Computed values

[HSE06@PBE] 2H-WS2 [P63/mmc]: calculated smallest direct gap = 2.264 eV; vs experiment: smallest direct gap = 1.97 eV (roughly, as the A exciton's energy, at an unstated temperature, by spectroscopic ellipsometry, on exfoliated multilayer flakes)
[r2SCAN] TaSi2C3 [Imm2, No. 44], biaxial ε∥ = +3%, (001) plane: density of states within about 0.2 eV of the Fermi level = 0.187 states/eV per atom
[SCAN] Ta6WSi7 [C2/m] (remark: doubtful: it includes the strain energy of another functional's geometry): formation energy = -0.05 eV/atom
[MACE-MPA-0 (machine-learned potential)] NbScO2 [R-3m, No. 166] (remark: without LO-TO splitting): highest zone-center phonon frequency = 422 cm-1